* Co₄P₄SeS₃ (space group R3), +1.2% biaxial strain in the (10-10) plane: PBEsol mean atomic volume 13.3 Å3/atom
* SnMoS3Te (space group P3m1), at 4 GPa: optB88-vdW mean atomic volume 21.7 Å3/atom
* MoIr₂Al (space group P4/mmm): SCAN+rVV10 mean atomic volume 13.7 Å3/atom
* CaLaGa₂Si₂ (space group P3̄m1): r²SCAN mean atomic volume 22.1 Å3/atom
* MgLaAg2 (space group Fm-3m): OFR2 mean atomic volume 22.8 Å3/atom
* orthorhombic tridymite (silica) (space group C222₁), at 1.5 GPa: r²SCAN mean atomic volume 13.9 Å3/atom [measured: SiO2 (C2221) at ambient pressure: volume = 15.08 Å³/atom (diffraction)]
* selenium (Se) (space group C2/m): r²SCAN+D3(BJ) mean atomic volume 29.0 Å3/atom [measured: Se (P21/c): volume = 29.25 Å³/atom (150 K, diffraction)]
* WMo2Se2Te4 (space group P3m1), -1% biaxial strain in the (0001) plane: rVV10 mean atomic volume 25.0 Å3/atom